{"compound": "tetragonal MgCdZn2S4", "space_group": "I-42m", "method": "r2SCAN", "average volume per atom [Å^3/atom]": 21.7}
{"compound": "tetragonal ZrCo2P2", "space_group": "I4/mmm", "method": "r2SCAN", "average volume per atom [Å^3/atom]": 12.7}
{"compound": "orthorhombic Cd2Hg3S3Se2", "space_group": "Imm2", "system": "-1.2% biaxial strain parallel to (001)", "method": "PET-OMat-S (machine-learned potential)", "average volume per atom [Å^3/atom]": 27.9}
{"compound": "hexagonal NiS", "method": "HSE06", "average volume per atom [Å^3/atom]": 13.0, "experimental value": "volume = 13.71 Å³/atom (300 K, diffraction)"}